First-principles data

HSE06 gives lead on the silver site (PbAg) in a sheet of Ag2HfCl6 (1 of 8 replaced) (remark: doubtful) a calculated largest spacing between adjacent energy levels near the Fermi level of 3.758 eV and a total spin magnetic moment of the cell of 1 Bohr magnetons.

HSE06+D3 gives neutral selenium on the sulfur site (SeS) (site 3 of 5) in ordered GaSe0.375S0.625 (space group P3m1) (48 atoms/cell) a calculated largest spacing between adjacent energy levels near the Fermi level of 2.242 eV and a calculated energy separation between the highest filled and lowest empty states of 2.242 eV.

HSEsol predicts that sodium on the indium site (Na_In) in InVO4-V (1 of 4 replaced) has a calculated largest spacing between adjacent energy levels near the Fermi level of 2.262 eV, a calculated energy separation between the highest filled and lowest empty states of 2.262 eV, a total spin magnetic moment of the cell of 2 Bohr magnetons and a maximum local spin moment of 0.718 Bohr magnetons.

HSE06 gives Zr substituting for Bi in β-CsBiS2 (space group P21/c) (1 in 8) a calculated largest spacing between adjacent energy levels near the Fermi level of 1.444 eV and a calculated energy separation between the highest filled and lowest empty states of 0.000 eV. Measurements on undoped CsBiS2 (β, CsSbS2 type, P21/c) find a band gap of 1.43 eV.

HSE06 gives In substituting for Cd (site 1 of 3) in Cd3ZnTe4 (space group Pm) (1 in 12) (remark: doubtful: the moment doesn't fit the electron count, so bands are partly filled on this k-mesh) a calculated largest spacing between adjacent energy levels near the Fermi level of 1.169 eV, a calculated energy separation between the highest filled and lowest empty states of 0.000 eV, a total spin magnetic moment of the cell of 0.750 Bohr magnetons and a maximum local spin moment of 0.193 Bohr magnetons.

DD-r2SCANH gives Ca4BiTe2Br (space group I4/mmm) a calculated largest spacing between adjacent energy levels near the Fermi level of 2.247 eV and a calculated energy separation between the highest filled and lowest empty states of 2.247 eV.

PBEsol predicts that a neutral sulfur vacancy (VS) (site 4 of 6) in Cd5ZnS6 (space group Pm) (24 atoms/cell) has a calculated largest spacing between adjacent energy levels near the Fermi level of 1.160 eV and a calculated energy separation between the highest filled and lowest empty states of 1.160 eV.

DD-RSH-CAM predicts that chalcopyrite CuBS2 has a calculated largest spacing between adjacent energy levels near the Fermi level of 3.157 eV and a calculated energy separation between the highest filled and lowest empty states of 3.157 eV. Experimentally, it has a band gap of 3.61 eV (powder, UV-Vis diffuse reflectance).

MGGAC gives antimony on the sulfur site (SbS) (site 3 of 7) in P2S7 (space group P-1) (1 of 28 replaced) a calculated largest spacing between adjacent energy levels near the Fermi level of 1.471 eV and a calculated energy separation between the highest filled and lowest empty states of 1.471 eV.

HSE06 gives mercury on the cadmium site (HgCd) (site 2 of 5) in Cd5ZnS3Te3 (space group Cm) (1 of 15 replaced) a calculated largest spacing between adjacent energy levels near the Fermi level of 1.374 eV and a calculated energy separation between the highest filled and lowest empty states of 1.374 eV.

HSE06 gives a neutral cadmium vacancy (VCd) (next to 2 Se and 2 Te) in ordered Mg0.5Cd0.5Se0.25Te0.75 (space group Pmm2) (32 atoms/cell) a calculated largest spacing between adjacent energy levels near the Fermi level of 2.157 eV, a calculated energy separation between the highest filled and lowest empty states of 2.157 eV, a total spin magnetic moment of the cell of 0.000 Bohr magnetons and a maximum local spin moment of 0.000 Bohr magnetons.

HSE06 gives titanium on the vanadium site (Ti_V) (site 2 of 2) in Sc3VO6 (space group R-3) (1 of 4 replaced) a calculated largest spacing between adjacent energy levels near the Fermi level of 1.951 eV, a calculated energy separation between the highest filled and lowest empty states of 1.171 eV, a total spin magnetic moment of the cell of 7 Bohr magnetons and a maximum local spin moment of 2.565 Bohr magnetons.

HSE06 gives ordered Cd0.5Zn0.5O (space group I-42d) a calculated largest spacing between adjacent energy levels near the Fermi level of 1.451 eV and a calculated energy separation between the highest filled and lowest empty states of 1.451 eV.

r2SCAN0 predicts that a neutral Ga vacancy in GaAl2As3 (space group Cmc21) (72-atom cell) has a calculated largest spacing between adjacent energy levels near the Fermi level of 1.307 eV, a total spin magnetic moment of the cell of 3 Bohr magnetons and a maximum local spin moment of 0.381 Bohr magnetons.

HSE06 gives sulfur on the chlorine site (SCl) in Sr2HFCl2 (space group P-4m2) (1 of 16 replaced) a calculated largest spacing between adjacent energy levels near the Fermi level of 3.558 eV, a calculated energy separation between the highest filled and lowest empty states of 1.583 eV and a total spin magnetic moment of the cell of 1 Bohr magnetons.

HSE03 predicts that a neutral Ga-on-In antisite in InGaSSe (space group Pmn21) (32-atom cell) has a calculated largest spacing between adjacent energy levels near the Fermi level of 1.750 eV and a calculated energy separation between the highest filled and lowest empty states of 1.750 eV.

B3PW91 gives K2CaCdSb2 (space group P-4m2) a calculated largest spacing between adjacent energy levels near the Fermi level of 1.889 eV and a calculated energy separation between the highest filled and lowest empty states of 1.889 eV.

HSE06 gives indium on the gadolinium site (InGd) in GdCuO2 (space group P6_3/mmc) (1 of 8 replaced) a calculated largest spacing between adjacent energy levels near the Fermi level of 3.131 eV, a calculated energy separation between the highest filled and lowest empty states of 3.131 eV, a total spin magnetic moment of the cell of 49 Bohr magnetons and a maximum local spin moment of 6.928 Bohr magnetons.

HISS predicts that a neutral Ca-on-W antisite in Sr2CaWN4 (space group Pmn21) (32-atom cell) has a calculated largest spacing between adjacent energy levels near the Fermi level of 2.095 eV, a calculated energy separation between the highest filled and lowest empty states of 2.095 eV, a total spin magnetic moment of the cell of 4 Bohr magnetons and a maximum local spin moment of 0.831 Bohr magnetons.

AM05 predicts that M'-YTaO4 has a calculated largest spacing between adjacent energy levels near the Fermi level of 4.030 eV and a calculated energy separation between the highest filled and lowest empty states of 4.030 eV. When YTaO4 (P2/c) is measured, the band gap is 5.1 eV (powder, absorption edge and luminescence excitation).

PBEsol gives a sheet of CaTlI3 a calculated largest spacing between adjacent energy levels near the Fermi level of 3.149 eV and a calculated energy separation between the highest filled and lowest empty states of 3.149 eV.

M11 gives CsLiMgS2 (space group C2/m) a calculated largest spacing between adjacent energy levels near the Fermi level of 8.653 eV and a calculated energy separation between the highest filled and lowest empty states of 8.653 eV.

HSE06 gives HfSnGe2O8 (space group Cmmm) a calculated largest spacing between adjacent energy levels near the Fermi level of 3.737 eV and a calculated energy separation between the highest filled and lowest empty states of 3.737 eV.

HSE06 predicts that Hf2Ni2GaBi (space group Fdd2) has a calculated largest spacing between adjacent energy levels near the Fermi level of 0.457 eV and a calculated energy separation between the highest filled and lowest empty states of 0.457 eV.